Simulation summary

Sr2P2S6 in P21/c | r2SCAN+rVV10 | formation energy -1.34 eV per atom
SiPN3 in Pmn21, (110) surface | r2SCAN+rVV10 | ionization energy 7.14 eV
Au3PSe4 in Pmn21, (111) surface | r²SCAN (remark: perhaps lowered by a distortion) | γ_surf 0.09 J m-2
GeMoO4 in I41md, #109 | r²SCAN | B0 248 GPa
titanium tin oxide (Ti5Sn3O) in P63/mcm, #193 | r²SCAN | ρ 6.78 g/cm3 | energy above the convex hull of competing phases 13 meV per atom | cohesion energy 4.93 eV per atom | D(EF) 0.61 per eV per atom
Zr5CrSb2 in I4/mcm | r²SCAN | ρ 7.21 g/cm3 | energy above the convex hull of competing phases 33 meV per atom | cohesion energy 5.16 eV per atom | D(EF) 0.75 per eV per atom
bismuth tungsten oxide (Bi6WO12) in R-3, #148 | r2SCAN+rVV10 | modulus of elasticity in shear 28 GPa | elastic modulus (E) 75 GPa
TiFeSb in F-43m, (111) surface | r²SCAN | γ_surf 1.65 J m-2
barium aluminum sulfide (BaAl4S7) in Pmn21, #31 | HSE | volume 23.1 Å^3/atom [experiment: volume 22.61 Å³/atom (293 K, diffraction)]
copper beryllium tin sulfide (Cu2BeSnS4) in I-42m, #121 | r2SCAN+rVV10 | B0 86 GPa
calcium lanthanum hydride (Ca3LaH8) in Pm-3m, #221 | r²SCAN | magnetic moment per atom 0.00 Bohr magnetons per atom
mercury ferrite in Fd-3m, #227 | HSE | E (HSE06) 135 GPa | modulus of elasticity in shear 49.4 GPa | Heyd–Scuseria–Ernzerhof (HSE06) bulk modulus B 169 GPa